Simulation summary

tetragonal Sr2CaWO6; HSE06 hybrid DFT; calculated VBM–CBM gap 4.55 eV; vs experiment: Sr2CaWO6 (P21/c): band gap = 3.6 eV (powder, diffuse reflectance)
RbAuCl3 (I4/mmm); r2SCAN+rVV10; calculated VBM–CBM gap 0.32 eV
ScZrBr4F2 (Cmmm); HSE06 hybrid DFT; calculated VBM–CBM gap 1.27 eV
LiBaSF (P4/nmm); DD-r2SCANH with spin-orbit coupling; calculated VBM–CBM gap 5.75 eV
BaPb2F6 (P-62c); HSEsol; calculated VBM–CBM gap 5.54 eV
TlYI4 (P4/mmm); r2SCAN meta-GGA; calculated VBM–CBM gap 0.81 eV
Tl3SbS3 (R3m); DD-RSH-CAM with spin-orbit coupling; calculated VBM–CBM gap 0.97 eV; vs experiment: band gap = 1.78 eV (optical spectroscopy)
Rb3CrMn2P3 (Cmme); r2SCAN+rVV10; calculated VBM–CBM gap 0.00 eV
thallium tetrafluoroaluminate (TlAlF4) (P4/mmm); HSE06 hybrid DFT; calculated VBM–CBM gap 5.48 eV
KCuC2 (P42/mmc); HSE06 hybrid DFT; calculated VBM–CBM gap 3.09 eV
Fe4Co3Ga (R-3m); r2SCAN meta-GGA; calculated VBM–CBM gap 0.00 eV
K2SbI6 (P2_1/c); HSE06 hybrid DFT; calculated VBM–CBM gap 0.00 eV